| crystal | space group | system | theory | remark | result | lab value |
|---|---|---|---|---|---|---|
| orthorhombic Na7Lu7Cd2O16 | P222, No. 16 | - | HSE06 | - | magnetic moment 0.0 Bohr magnetons per atom | - |
| orthorhombic ZrTcSi | Pnma, No. 62 | - | r2SCAN | - | volumetric mass density 7.42 g/cm^3; cohesive energy of the solid 6.34 eV/atom; density of states at the Fermi level 0.581 per eV per atom | - |
| rhombohedral RbMnCl4 | R-3, No. 148 | - | r²SCAN+U+rVV10 | - | bulk elastic modulus 19 GPa | - |
| tetragonal Li4Ca5C2 | I4/mmm, No. 139 | - | r²SCAN+rVV10 | - | atomic volume 24 A^3/atom | - |
| rhombohedral LiPbF3 | R3c, No. 161 | - | PBE | - | volumetric mass density 6.72 g/cm^3; energy relative to the most stable decomposition products 36 meV/atom; cohesive energy of the solid 4.17 eV/atom | - |
| monoclinic Be2B2O5 | C2/c, No. 15 | - | r2SCAN | - | volumetric mass density 2.69 g/cm^3; cohesive energy of the solid 6.50 eV/atom | - |
| hexagonal MnS (manganese sulfide) | P63/mmc, No. 194 | - | r2SCAN | - | volumetric mass density 4.15 g/cm^3; energy relative to the most stable decomposition products 232 meV/atom; cohesive energy of the solid 3.98 eV/atom | MnS (NaCl type, Fm-3m): cohesive energy 182.6 kcal/mol; MnS (cubic, Fm-3m): density 3.99 g/cm³ (theoretical density) |
| monoclinic NaTlZr2Se5 | P21/m, No. 11 | no spin | r²SCAN+rVV10 | - | theoretical minimum direct band gap 0.93 eV | - |
| orthorhombic VReB | Cmcm, No. 63 | - | PBE | - | modulus of rigidity 186.2 GPa | - |
| PbCl2 | P63mc | - | r²SCAN+rVV10 | - | atomic volume 28 A^3/atom | PbCl2 (Pnma): volume 25.91 Å³/atom (diffraction) |
| AuPTe | P212121 | - | HSE06 | - | theoretical energy band gap 1.0 eV | - |
| rhombohedral Cr3Ti3O8 | R-3m, No. 166 | - | r2SCAN | - | volumetric mass density 4.61 g/cm^3; energy relative to the most stable decomposition products 142 meV/atom; cohesive energy of the solid 5.95 eV/atom; density of states at the Fermi level 0.39 per eV per atom | - |
| hexagonal GdPdAs | P63mc, No. 186 | - | r2SCAN | the magnetic order is undecided | maximum on-site magnetic moment 7.03 μ_B; Js 1.34 T; modulus of the electron spin polarization P(EF) 78 %; energy of the lowest non-ferromagnetic order relative to the ferromagnetic state 0.0 meV per magnetic atom | - |
| trigonal BaPa2O6 | P-3m1, No. 164 | - | HSE06 | - | theoretical energy band gap 4.9 eV | - |
| NaAu3S2 | R-3m | - | r²SCAN+rVV10 | - | magnetic moment 0.0 Bohr magnetons per atom | - |
| orthorhombic OsSbAs | P212121, No. 19 | - | HSE06 | - | theoretical energy band gap 1.1 eV | - |
| orthorhombic NaLiBeCl4 | Ama2, No. 40 | - | PBE | - | atomic volume 23 A^3/atom | - |
| trigonal BaB2O3F2 | P31m, No. 157 | - | HSE06 | - | formation energy from the elements -3.1 eV/atom | - |
| tetragonal Li2BeP4O12 | I-4, No. 82 | - | HSE06 | - | theoretical minimum direct band gap 7.95 eV; volumetric mass density 2.54 g/cm^3; energy relative to the most stable decomposition products 46 meV/atom | - |
| Mg2Sb2O5 | C2/c | - | PBE | - | volumetric mass density 3.63 g/cm^3; cohesive energy of the solid 4.56 eV/atom | - |
| monoclinic YbNi2H7 | C2/m, No. 12 | - | r2SCAN | - | maximum on-site magnetic moment 0.29 μ_B; Js 0.00 T; modulus of the electron spin polarization P(EF) 66 %; energy of the lowest non-ferromagnetic order relative to the ferromagnetic state 6 meV per magnetic atom | - |
| tetragonal RaAl2Se4 | I422, No. 97 | - | DD-r²SCANH with spin-orbit coupling | - | theoretical energy band gap 4.8 eV | - |
| trigonal MnAs2O6 | P-31m, No. 162 | - | r²SCAN+rVV10 | - | atomic volume 10 A^3/atom | - |
| tetragonal CaNi12 | I4/mmm, No. 139 | - | r2SCAN | - | formation energy from the elements 0.0 eV/atom | - |
| chalcopyrite MgSnP2 | - | - | r²SCANh | - | theoretical energy band gap 2.3 eV | - |
| hexagonal Sc2Al | P-62m, No. 189 | - | r2SCAN | the magnetic order is undecided | maximum on-site magnetic moment 0.30 μ_B; Js 0.19 T; modulus of the electron spin polarization P(EF) 8 %; energy of the lowest non-ferromagnetic order relative to the ferromagnetic state 2 meV per magnetic atom | - |
| CaIBr | P21/c | - | PBE | - | formation energy from the elements -1.9 eV/atom | - |
| tetragonal AgSbTe2 (silver antimony telluride) | I-42d, No. 122 | - | r²SCAN+rVV10 | - | formation energy from the elements 0.1 eV/atom | AgSbTe2 (Fm-3m): formation enthalpy -44.5 kJ/mol (298 K, EMF) |
| trigonal Pb2GaCl7 | P31m, No. 157 | - | r²SCAN+rVV10 | - | formation energy from the elements -1.4 eV/atom | - |
| rhombohedral UV2N2 | R-3m, No. 166 | - | r2SCAN | - | magnetic moment 0.2 Bohr magnetons per atom | - |
| monoclinic AuTaO4 | C2/c, No. 15 | - | r2SCAN | - | formation energy from the elements -1.8 eV/atom | - |
| enargite-type copper thiophosphate | - | - | r2SCAN | - | negative of the reaction energy for O2 uptake 4.91 eV per molecule; O2 uptake by weight in the first reaction step 12.6 % | - |